Calculated properties

We ran r²SCAN+rVV10 on Tb2FeRuSi2 (space group P-4m2) (remark: 4f moments left out) and found that its maximum local magnetic moment is 2.39 Bohr magnetons, its μ_0M_s is 0.01 T, its Fermi-level spin polarization magnitude is 10 % and its ferromagnetic stabilization energy relative to the lowest competing magnetic order is -9 meV per magnetic atom.
We ran DFT (r2SCAN) on TiFeCo4Si2 (space group P4/mmm) and found that its maximum local magnetic moment is 3.10 Bohr magnetons, its μ_0M_s is 1.03 T, its Fermi-level spin polarization magnitude is 100 % and its ferromagnetic stabilization energy relative to the lowest competing magnetic order is 13 meV per magnetic atom.
We ran DFT (r2SCAN) on Y5Ga2Sb2 (space group Cmce) and found that its maximum local magnetic moment is 0.13 Bohr magnetons, its μ_0M_s is 0.05 T, its Fermi-level spin polarization magnitude is 77 % and its ferromagnetic stabilization energy relative to the lowest competing magnetic order is 9 meV per magnetic atom.
We ran r²SCAN+rVV10 on hexagonal Mn5Si3 (space group P63/mcm) and found that its maximum local magnetic moment is 3.24 Bohr magnetons, its μ_0M_s is 1.62 T, its Fermi-level spin polarization magnitude is 10 % and its ferromagnetic stabilization energy relative to the lowest competing magnetic order is 88 meV per magnetic atom. As measured, it has an ordered moment of 2.3 μB (for Mn, the largest of the sites' moments).